First-principles data

When ordered Cd0.25Zn0.75Se0.25Te0.75 [P4/mmm] is calculated with PET-OMat-S (machine-learned potential) (remark: without LO-TO splitting), the highest-frequency Γ mode without LO–TO splitting is 148 cm-1. When Nb4AlN5 [C2/m] (-1% biaxial strain in the (100) plane) is calculated with r2SCAN, the density of electronic states g(E) within roughly 0.2 eV on either side of the Fermi level is 0.331 states/eV per atom and the average in-plane stress (σ_xx + σ_yy)/2 (tensile > 0) is -2.294 GPa. We ran HSE06@PBE on α-anhydrous magnesium chloride and found that its calculated E_g (direct) is 6.933 eV. Experiment gives it a band gap of 9.2 eV. We ran PBEsol on anti-CdI2-type ditantalum carbide (-0.5% isotropic strain within the (0001) plane) and found that its lattice constant a is 3.082 angstrom, its lattice parameter c is 4.937 angstrom, its ρ_calc is 15.29 g/cm³, its nearest-neighbor distance averaged over all atoms is 2.175 angstrom, its minimum first-shell distance around Ta is 2.175 angstrom and its d_max from Ta to its first coordination shell is 2.175 angstrom. Measurements on unstrained Ta2C (P-3m1) find a density of 15.1 g/cm³ (298 K). Measurements on unstrained Ta2C (α, hexagonal, P-3m1) find a = 3.091 Å. We ran PBE on Ba2ZrNbO6 [P4/mmm] (+2% uniaxial strain along [100]) and found that its density of electronic states g(E) within roughly 0.2 eV on either side of the Fermi level is 0.233 states/eV per atom, its ΔE vs. the undeformed cell is 4.259 meV per atom and its uniaxial normal stress (compression negative) is 4.558 GPa. When hexagonal boron nitride is calculated with LDA, the atomic volume is 8.6 Å^3/atom. In the lab, it shows a volume of 9.04 Å³/atom (diffraction). When ordered MgTe0.25Se0.75 [P-43m] is calculated with PET-OMat-S (machine-learned potential), the atomic volume is 28.7 Å^3/atom. We ran MS2 on Au2PdSn [Fm-3m] and found that its density of electronic states g(E) within roughly 0.2 eV on either side of the Fermi level is 0.408 states/eV per atom and its average electron speed at the Fermi level is 8.636 10⁵ m/s. When ordered AlP0.5As0.5 [P3m1] (+1% isotropic strain within the (0001) plane) is calculated with PBE, the atomic volume is 22.5 Å^3/atom. We ran WC on YGaSn [P-62m] and found that its density of electronic states g(E) within roughly 0.2 eV on either side of the Fermi level is 0.400 states/eV per atom. When ordered ZnTe0.5Se0.5 [P-4m2] is calculated with GW (G₀W₀@PBE), the calculated energy gap is 1.61 eV. Experiment gives ZnTe0.5Se0.5 (alloy, F-43m) a band gap of 2.3 eV. We ran PBE on Ge2BiSb3Se8 [C222] and found that its formation energy is -0.17 eV per atom.